At the r2SCAN level, ZrTi₂N₃ [C2/m] (C2/m-type ordering) shows a volume of 10.4 Å³ per atom.

According to PBE+D3(BJ), In₂Ga₂SSe₃ [R3m] has a volume of 25.9 Å³ per atom.

At the SevenNet-l3i5 (machine-learned potential) level, Cd₂HgZnTe₄ [P3m1] (P3m1-ordered, unlike-pair fraction 10%) shows a volume of 34.9 Å³ per atom.

According to MEAM (force field), CoPd [Pm] has a volume of 13.1 Å³ per atom.

According to r2SCAN, ordered TiGe₀.₂₅Si₁.₇₅ [C2] (under uniaxial strain of +1% in the [001] direction) has a volume of 14.3 Å³ per atom.

According to PBEsol, Sr₂PdTeO₆ [I4/m] has a volume of 13.3 Å³ per atom.

According to PBE+U, BaTi₂V₂O₉ [Pmmn] has a volume of 12.7 Å³ per atom.

At the r2SCAN level, CaMg₂Bi₂ [P-3m1] shows a volume of 30.0 Å³ per atom. When it is measured, the volume is 29.57 Å³/atom (173 K, diffraction).

At the PBE+D3(BJ) level, Hf₃V₂Se₁₀ [P-3m1] (+3% biaxial strain parallel to (0001)) shows a volume of 23.1 Å³ per atom.

At the PBE+D3(BJ) level, dhcp aluminum shows a volume of 15.9 Å³ per atom. Experimentally, Al (Fm-3m) has a volume of 16.41 Å³/atom (diffraction).

According to PBEsol, ordered In₀.₂₅Ga₀.₇₅N [Cm] (+1.5% biaxial strain parallel to (100)) has a volume of 12.6 Å³ per atom.

According to r2SCAN+rVV10, Li₆SiWTe₈ [P-42m] (-0.8% biaxial strain parallel to (001)) has a volume of 33.2 Å³ per atom.

At the PBE level, W₂Al₃ [Fmmm] shows a volume of 15.6 Å³ per atom.

According to SevenNet-0 (machine-learned potential), LaTiO3 [P-3m1] (at 5 GPa) has a volume of 12.7 Å³ per atom. As measured, LaTiO3 (Pm-3m) at ambient pressure has a volume of 12.05 Å³/atom (diffraction).

According to SevenNet-l3i5 (machine-learned potential), Zn6SnO8 [Fm-3m] has a volume of 11.2 Å³ per atom.

At the PET-MAD-S 1.6 (machine-learned potential) level, InGa2BP4 [P3m1] (P3m1 order with 20% unlike pairs) shows a volume of 19.3 Å³ per atom.

According to CHGNet 0.3.0 (machine-learned potential), La-123 (La-123) (-0.8% biaxial strain parallel to (001)) has a volume of 14.1 Å³ per atom.

According to optB88-vdW, BaMo₂As₂ [I4/mmm] has a volume of 22.5 Å³ per atom.

According to PBEsol, SrTiO₂ [R3m] (remark: doubtful) has a volume of 16.1 Å³ per atom.

At the SevenNet-0 (machine-learned potential) level, ScGaN2 [R-3m] shows a volume of 10.5 Å³ per atom.

At the MEAM (force field) level, L12 TiPt₃ [Pm-3m] (+1.2% biaxial strain parallel to (001)) shows a volume of 15.5 Å³ per atom. Experiment gives unstrained TiPt3 (Pm-3m) a volume of 14.80 Å³/atom (diffraction).

At the r2SCAN level, Hf₂SnSiO₈ [Cmmm] shows a volume of 11.1 Å³ per atom.

At the r2SCAN+D3(BJ) level, I-gold(I) bromide [I4₁/amd] (+2% biaxial strain parallel to (110)) shows a volume of 28.1 Å³ per atom. Experiment gives unstrained AuBr (I41/amd) a volume of 27.85 Å³/atom (diffraction).

According to MS2, NaCl-type sodium iodide (at 4 GPa) has a volume of 28.6 Å³ per atom. When NaI (Fm-3m) at ambient pressure is measured, the volume is 33.90 Å³/atom (diffraction).

At the PBEsol level, HfGe₃O₈ [Amm2] shows a volume of 10.4 Å³ per atom.

At the PET-OMat-S (machine-learned potential) level, CoAgAlSb [Pmn2₁] shows a volume of 17.2 Å³ per atom.

According to LDA, tantalum pentoxide [Cmmm] has a volume of 13.4 Å³ per atom. As measured, Ta2O5 (Pmmm) has a volume of 12.73 Å³/atom (diffraction).

At the MACE-MPA-0 (machine-learned potential) level, CeC3O6H3 [R3m] (+1% biaxial strain in the (0001) plane) shows a volume of 10.7 Å³ per atom. Experimentally, unstrained CeC3O6H3 (R3m) has a volume of 10.49 Å³/atom (296 K, diffraction).

At the LDA level, potassium triselenide [Cmc2₁] shows a volume of 27.3 Å³ per atom. Experimentally, it has a volume of 30.89 Å³/atom (diffraction).

According to PET-OMat-S (machine-learned potential), Cd₆HgTe₇ [R3m] (under uniaxial strain of -3% in the [0001] direction) has a volume of 36.0 Å³ per atom.

According to BLYP+D3(BJ), alpha-magnesium chloride (at 2 GPa) has a volume of 20.5 Å³ per atom. In the lab, MgCl2 (R-3m) at ambient pressure shows a volume of 21.88 Å³/atom (diffraction).

At the PBE+D3(BJ) level, LiC [Immm] (under uniaxial strain of -1.5% in the [001] direction) shows a volume of 11.0 Å³ per atom. When unstrained LiC (Immm) is measured, the volume is 11.99 Å³/atom (diffraction).